[PET-OMat-S (machine-learned potential)] Sn4Ca2SeS5 (No. 65) (remark: doubtful: the cell and its end members may not have kept one structure): energy of mixing from CaSn2S3 and CaSn2Se3 in the I4/mmm structure = 11.89 meV/atom
[HSE06] NiYSi (No. 129): lowest optical phonon at the zone centre (negative if imaginary) = 76.31 cm⁻¹
[PBEsol] NiPdGe (No. 129), under uniaxial strain of -0.5% in the [001] direction: resistivity from phonons at 300 K (in the basal plane) = 11.32 μΩ cm, resistivity from phonons at 300 K (along c) = 12.34 μΩ cm, electron-phonon coupling constant λ = 0.117, electrons' mean free path at 300 K = 25.21 nm
[PET-OMAD-S+D3(BJ) (machine-learned potential)] coloradoite (mercury telluride), under uniaxial strain of +1% in the [111] direction (remark: without LO-TO splitting): highest zone-center phonon = 120 cm-1 [experiment: HgTe (zinc blende, F-43m): highest zone-centre phonon 116 cm⁻¹ (film, 1.5 K, resonant Raman scattering)]
[TPSS] MgPt2Al (I4/mmm): density of states within about 0.2 eV of the Fermi level = 0.263 states/eV per atom, mean Fermi velocity = 9.229 10⁵ m/s
[PBEsol] Al3PAs2 (I-4m2) (remark: without LO-TO splitting): highest zone-center phonon = 423 cm-1
[GFN1-xTB (tight binding)] Ge3Si6C (Cm): transverse speed of sound in a polycrystal = 3.540 km/s, elastic Debye temperature = 430.4 K
[optB88-vdW] Mg4Zn2S3Se3 (P3m1): calculated band gap = 2.1 eV
[PBEsol] ScGa3Al4N8 (P3m1): bulk modulus = 187 GPa
[mBEEF] SrSnHgO2Cl2 (Cm): calculated smallest direct gap = 2.914 eV
[PBEsol] Cu6Tl2Se3S (No. 8) (remark: doubtful: the cell and its end members may not have kept one structure): energy of mixing from TlCu3Se2 and TlCu3S2 in the C2/m structure = 5.406 meV/atom
[MS0] ZnCdMg2S4 (No. 160): volume = 23 Å³/atom
[LDA] InAgRb2Br4 (No. 10): hole mass (harmonic mean over directions) = 1.347 m_e
[HSE06] ordered Ge0.75Sn0.25 (No. 115) (remark: doubtful: it includes the strain energy of another functional's geometry): formation energy = 0.0 eV/atom
[N12-SX] SnRhV (No. 216), constrained to the TaRhSn lattice: calculated smallest direct gap = 1.573 eV
[PBEsol] CuZnHf4 (No. 123): density of states within about 0.2 eV of the Fermi level = 0.730 states/eV per atom, shear modulus (Hill average) = 53.72 GPa, Young's modulus (Hill average) = 140.8 GPa, elastic constant C11 = 191.5 GPa, elastic constant C12 = 81.11 GPa, elastic constant C13 = 103.4 GPa
[HSE06] In2Al3N5 (R3m), at 5 GPa: calculated band gap = 2.2 eV
[AM05] Ni6BSn2 (Fm-3m): volume = 12 Å³/atom
[HISS+SOC] AlZn3Pd4 (No. 139): calculated band gap = 0.0 eV
[r2SCAN] In6Zn3HfLa2 (No. 12): volume = 23 Å³/atom
[r2SCAN] PbSn4SeTe4 (I4mm): lowest optical phonon at the zone centre (negative if imaginary) = -78.76 cm⁻¹
[LDA] PbTi2 (No. 194): volume = 18 Å³/atom
[PBEsol] Fe7Pt (Im-3m): magnetic moment = 2.3 μB/atom
[PBEsol] AgAlTe2 (silver aluminum telluride) (No. 156): lowest optical phonon at the zone centre (negative if imaginary) = 56.35 cm⁻¹